First-principles data

When ordered In0.25Ga0.75Sb (space group P-4m2) is calculated with LDA (remark: without LO-TO splitting), the ω_max(Γ) is 222 cm^-1.

We ran r2SCAN on 3C-carborundum (+2% uniaxial deformation along [110], cell otherwise fixed) and found that its hole eff. mass (directional harmonic avg.) is 0.474 m_0, its elastic strain energy is 6.001 meV/atom and its σ (uniaxial, tension positive) is 10.06 GPa. Experimentally, unstrained SiC (3C, F-43m) has a hole mass of 0.45 m_e.

We ran PBEsol on RbLiO (space group P4/nmm) (remark: doubtful) and found that its mean atomic volume is 16 Å^3/atom. Experiment gives RbLiO (Pnma) a volume of 17.11 Å³/atom (diffraction).

We ran PBE0@PBE on cristobalite-like boron orthophosphate (under 3 GPa pressure) and found that its computed min. direct gap is 10.79 eV.

When ZrSiC2 (space group P3m1) (uniaxial strain ∥ [11-20]: +2.4%) is calculated with LDA (VWN), the computed min. direct gap is 0.987 eV.

We ran r2SCAN on B2 IrAl (space group Pm-3m) and found that its mean atomic volume is 13 Å^3/atom.

When NbRh (space group P4/mmm) is calculated with PBEsol, the resistivity–mean free path product in the basal plane is 5.694 10⁻¹⁶ Ω m² and the ρ0 × λ (∥ c) is 5.546 10⁻¹⁶ Ω m².

We ran PET-OMAD-S (machine-learned potential) on HfMoSi (space group P3m1) and found that its bulk modulus K is 147 GPa.

When Ta2MoN3 (space group P-6m2) is calculated with PBEsol, the C33 is 760.1 GPa, the C44 is 170.2 GPa, the Poisson's ratio from the Hill-averaged bulk and shear moduli is 0.263, the polycrystalline P-wave velocity is 6.935 km/s, the vt (polycrystal) is 3.932 km/s and the elastic Debye temperature θD is 595.8 K.

When YCu (space group Pm-3m) is calculated with r2SCAN, the electron-phonon coupling strength λ is 0.412 and the electronic MFP λe (T = 300 K) is 6.331 nm.

We ran PET-OMAD-S (machine-learned potential) on rock-salt caesium bromide (space group Fm-3m) (remark: without LO-TO splitting) and found that its ω_max(Γ) is 71 cm^-1. When CsBr (Pm-3m) is measured, the highest zone-centre phonon is 76.39 cm⁻¹ (measured phonon dispersion).

We ran r2SCAN on fluorite-type cobalt disilicide (space group Fm-3m) and found that its resistivity ρ at 300 K is 9 uOhm cm. As measured, it has a resistivity of 15 μΩ cm (single crystal, 298 K, high residual resistivity from defects).

When hcp hafnium metal (+2.25% [1-100]/[11-20] shear strain) is calculated with PBEsol, the density of states N(E) averaged over approximately EF ± 0.2 eV is 0.813 states/eV per atom, the isotropically averaged Drude plasma energy is 4.225 eV, the bulk resistivity × MFP, directional mean is 13.57 10⁻¹⁶ Ω m², the elastic strain energy is 1.783 meV/atom and the τ is 1.240 GPa.

We ran PET-OMAD-S (machine-learned potential) on HfPd2Ga (space group Fm-3m) and found that its mean atomic volume is 16 Å^3/atom.

We ran PBEsol on copper dialuminide (space group P-3m1) (remark: doubtful) and found that its mean Fermi speed is 9.287 10⁵ m/s.

When A15 Ta3Au is calculated with PBE, the mean atomic volume is 18 Å^3/atom. In the lab, it shows a volume of 17.78 Å³/atom (diffraction).